Computed values

RPBE run on diamond (carbon), (111) slab, 12.3 Å slab, dangling bonds saturated with H finished: calculated energy band gap = 2.58 eV; vs experimental value: bulk C (diamond, Fd-3m): band gap = 5.47 eV
DFT-PBE run on (001) AuPt3 surface (C2/c), 9.1 Å thick film finished: calculated energy band gap = 0.00 eV
DFT-HSE06 run on ScSbSe2Te (R3m) finished: calculated energy band gap = 0.75 eV
DFT-PBE run on (010) Zr2HfCN2 surface (Imm2), 9.1 Å thick film finished: calculated energy band gap = 0.00 eV
DFT-PBEsol run on (010) TiZr2HfN2 surface (Amm2), 11.4 Å thick film finished: calculated energy band gap = 0.00 eV
DFT (LDA) run on (0001) Ni4MgS6 surface (R-3), 10.7 Å thick film finished: calculated energy band gap = 0.00 eV
PBE0@PBE run on (110) c-boron nitride surface, 12.7 Å thick film finished: calculated energy band gap = 4.68 eV; vs experimental value: bulk BN (zincblende, F-43m): band gap = 6.4 eV (300 K)
HSE06@PBE run on W2MoO9 (P-3m1) finished: calculated energy band gap = 1.90 eV
HSE06@PBE run on Ge2SeTe (P21/m) finished: calculated energy band gap = 0.91 eV
HSE06@PBE run on CdCaCl4 (C2/m), 2D form, 1 layer thick finished: calculated energy band gap = 5.46 eV
WC run on magnesium oxide (MgO), (10-10) thin film, approximately 12 Å thick, with Ni on the outermost Mg sites finished: calculated energy band gap = 0.00 eV
DFT-r2SCAN run on NaLi3Nb4O12 (C2) finished: calculated energy band gap = 4.43 eV
revPBE run on NaLiCl2 (P4/mmm) finished: calculated energy band gap = 5.88 eV
r2SCAN+D3(BJ) run on Bi2Te3-type indium(III) telluride (R-3m), 2D form, 1 layer thick finished: calculated energy band gap = 0.00 eV; vs experimental value: bulk In2Te3 (F-43m): band gap = 1.0 eV (298 K)
HSE03 run on Ga3ScO6 (R3) finished: calculated energy band gap = 4.75 eV
HSE06@PBE run on (0001) alpha-gallium oxide surface, 4.5 Å thick film finished: calculated energy band gap = 4.11 eV; vs experimental value: bulk Ga2O3 (α, corundum, R-3c): band gap = 5.1 eV